Calculated properties

Compound & Symmetry & System & Theory & Result & observed \\
\hline
SrAgSn3 & I4mm & - & PBEsol & lowest optical phonon at the zone centre (negative if imaginary) 42.87 cm⁻¹ & - \\
calcia & - & [110] axis strained by +1.6%, remaining dimensions unchanged & r2SCAN+D3(BJ) & lowest optical phonon at the zone centre (negative if imaginary) 273.7 cm⁻¹; mean electronic relative permittivity 3.522; long-wavelength refractive index (mean over directions) 1.877 & unstrained CaO (Fm-3m): electronic permittivity 3.28 (square of refractive index, labelled sodium D line), refractive index 1.837 (at 600 nm) \\
stannite Cu$_2$CdSiTe$_4$ & I$\bar{4}$2m, no. 121 & (001)-plane biaxial strain: +1.5% & B3LYP+SOC & lowest optical phonon at the zone centre (negative if imaginary) 47.97 cm⁻¹ & - \\
TiIrNiZn & I$\bar{4}$m2, no. 119 & - & SevenNet-l3i5 (machine-learned potential) & lowest optical phonon at the zone centre (negative if imaginary) 109.4 cm⁻¹ & - \\